DFT results

hybrid DFT (HSE06) gives an Au atom occupying a Mg lattice site in magnesium oxide (MgO) (doped with 12.5% gold) (remark: doubtful) a theoretical widest band gap in the vicinity of the Fermi level of 1.673 eV. Measurements on undoped MgO (NaCl type, Fm-3m) find a band gap of 8.0 eV.
DFT-PBE predicts that Ni₆Cd₂HgPb₃ in P6̄m2 has a N(E) within ~0.4 eV of EF of 0.575 states/eV per atom and an alloy formation enthalpy from the P6̄m2 parent compounds Ni₂CdPb and Ni₂HgPb of 1.381 meV per atom.
PET-OMat-S (machine-learned potential) predicts that Mn₉Cu₃C₂N in P3̄m1 has a volume of 11.3 Å³/atom.
DFT-PBEsol gives Pb₃Sn₃S₃TeSe₂ in Cm a bulk modulus K of 51 GPa.
PBE+D4 predicts that the (100) surface of 2H Cu₃Al martensite (d_slab = 8.5 Å) has a N(E) within ~0.2 eV of EF of 0.399 states/eV per atom.
MS2 gives 3R-copper indium oxide a theoretical widest band gap in the vicinity of the Fermi level of 0.241 eV and a theoretical HOMO-LUMO energy gap ΔEHL of 0.241 eV.
RPBE gives TiGe₃As₄O₂ in P1 (remark: doubtful: it includes the strain energy of another functional's geometry) an alloy formation enthalpy from the Cmc21 parent compounds Ge₂As₂O and Ti₂As₂O of 72.65 meV per atom.
DFT (r2SCAN) gives zinc-blende gallium nitride a volume of 11.4 Å³/atom. Experiment gives GaN (P63mc) a volume of 11.52 Å³/atom (diffraction).
r²SCAN+rVV10 predicts that the (110) surface of chromium tetraboride (CrB₄) in Immm (d_slab = 9.6 Å) (remark: doubtful) has a N(E) within ~0.2 eV of EF of 0.317 states/eV per atom.
WC gives the (010) surface of MnP-type platinum silicide (d_slab = 7.3 Å) (remark: doubtful: it includes the strain energy of another functional's geometry) a surface formation energy of 1.64 J/m².
DFT-PBE gives Zn5S2Se2Te in R3m a theoretical bandgap of 0.62 eV.
PBEsol+D3(BJ) gives the (110) surface of Na₂HF in P4/mmm (d_slab = 7.0 Å) a valence band maximum below the vacuum level of 4.45 eV.
DFT-PBEsol gives a (001)-oriented film of chromium dioxide (CrO₂) (~7 Å thick, outermost O replaced by S) a magnetization M of 0.67 μ_B/atom.
DFT-PBE gives the (112̄0) surface of NbSiC₂ in P6₃mc (d_slab = 8.0 Å) a vacuum work function of 3.81 eV.
SevenNet-0+D3(BJ) (machine-learned potential) predicts that Ca₁₂Si₃GeO₄ in Pmm2 has a volume of 20.4 Å³/atom.
DFT (r2SCAN) gives a Ge atom occupying an Al lattice site (next to 4 P) in In₂Al₂P₃As in Pmm2 (substitution level 1/8) a lattice parameter a of 4.075 angstrom, a lattice parameter b of 8.111 angstrom, a c-axis lattice parameter of 5.749 angstrom, an average bond length at the dopant site (4 nearest neighbors) of 2.471 angstrom and a per-atom volume change ΔV/V0 of 0.801 %.
DFT-PBE gives the (112̄0) surface of HgZnSeTe in R3m (d_slab = 4.4 Å) a valence band maximum below the vacuum level of 5.48 eV.
HSE06@PBE gives the (010) surface of AgGaSeTe in Cc (d_slab = 12.9 Å) a theoretical bandgap of 1.87 eV.
DFT-PBEsol gives rock-salt SnP in Fm-3m (remark: doubtful) a N(E) within ~0.4 eV of EF of 0.326 states/eV per atom.
DFT (LDA) gives In₄SbAs₃ in P4̄3m (remark: doubtful: it includes the strain energy of another functional's geometry) an E_f of -0.13 eV/atom.
DFT-PBEsol predicts that the (110) surface of lithium hydride (LiH) in Fm3̄m (d_slab = 9.8 Å) has a surface formation energy of 0.81 J/m².
DFT-PBEsol gives an As atom occupying a Te lattice site (next to 3 Bi and 3 Sb) in a sheet of GeBiSbTe₄ (doped with 25% arsenic) (remark: doubtful) a total spin moment per cell of 0.000 Bohr magnetons and a maximum spin magnetic moment on a single atom of 0.000 Bohr magnetons.
PBE+D3(BJ) predicts that CdHgPCl in R3m (remark: doubtful) has a C44 of 0.83 GPa and a Poisson's ratio (Hill) of 0.399.
DFT-PBEsol predicts that neutral antisite Pt on the Cu sublattice in PtCuAl₂ in P4/mmm (32-atom supercell) has a N(E) within ~0.4 eV of EF of 0.263 states/eV per atom.